Task: estimate the PBEsol+D3 result for CaF2 (#194) (P = 12 GPa).
Answer: atomic volume 10.3 Å^3/atom
Experimentally, CaF2 (Fm-3m) at ambient pressure has a volume of 13.59 Å³/atom (diffraction).

Task: estimate the DSH result for AlKSeTe (#4).
Answer: calculated band-gap energy 3.88 eV